Computed values

## tetragonal V3Mn2Ru [P4/mmm, #123], (103) face
r²SCAN results
remark: on (103), next to Mn and V
adsorption energy ΔE_ads of H2O dissociated into neighboring fragments, calculated with r2SCAN: -2.48 eV

## alpha-zirconium, (21-30) face
r2SCAN+rVV10 results
surface energy per unit area: 2.02 J/m2
experimental value: Zr (α (hcp), P63/mmc): mean surface energy = 1.9 J/m²

## hR3-calcium disilicide
r²SCAN results
formation enthalpy: -0.43 eV per atom
experimental value: CaSi2 (6-layer polytype, R-3m): formation enthalpy = -113.4 kJ/mol, or -0.3918 eV/atom (powder, 298 K, Knudsen effusion mass spectrometry and microbalance)

## orthorhombic LaPm2Si4 [Immm, #71], (110) face
r²SCAN results
surface energy per unit area: 1.04 J/m2

## monoclinic Mg3WO6 [P21/c, #14]
HSE06 results
calculated smallest direct gap: 4.68 eV

## orthorhombic La3GaSe2 [Fddd, #70]
r2SCAN+rVV10 results
average volume per atom: 29.3 Å3/atom

## antiperovskite Y3TlC [Pm-3m, #221]
r2SCAN+rVV10 results
average volume per atom: 23.4 Å3/atom

## chalcopyrite BeSiAs2
r2SCAN+rVV10 results
elongation of the Wulff shape: 1.03
flatness of the equilibrium crystal habit: 1
Wulff area fraction of the main facet family: 39 %
⟨γ⟩_Wulff: 1.21 J/m2
formation energy of a 5-nanometer particle: -0.113 eV per atom
Wulff crystal sphericity: 0.95

## monoclinic SbAs3Se6 [P21/m, #11], As interstitial
a hydrogen-like model (on r2SCAN+rVV10's band mass) results
remark: a hydrogen-like estimate
E_C − E_D (DD-RSH-CAM): 0.00 eV

## cubic TiV2O4 [Fd-3m, #227]
r2SCAN+U+rVV10 results
calculated smallest direct gap: 1.36 eV

## Ag2HgSiSeS3 [Pc]
DD-r2SCANH with spin-orbit coupling results
DD-r²SCANH E_g(min. direct) − E_g(fundamental): 0.00 eV

## orthorhombic nickel orthoarsenate, (120) face
r2SCAN+U results
surface energy per unit area: 1.24 J/m2

## AuScS2 [R-3m]
HSE06 results
calculated smallest direct gap: 3.00 eV

## CdAlSbS [Pca21]
G0W0@r2SCAN results
calculated E_g^G₀W₀: 2.15 eV

## Bi2Sn2Te5 [P-3m1], (0001) surface
r2SCAN+rVV10 results
E_vac − E_CBM (semilocal DFT): 4.26 eV
VBM depth below vacuum (semi-local functional): 4.84 eV

## C54 TiGe2 [Fddd], (311) surface
r²SCAN results
remark: on (311), with the saddle 0.50 eV below the gas
activation barrier E_a for dissociative adsorption of H2O(g) calculated with the r2SCAN functional: 0.00 eV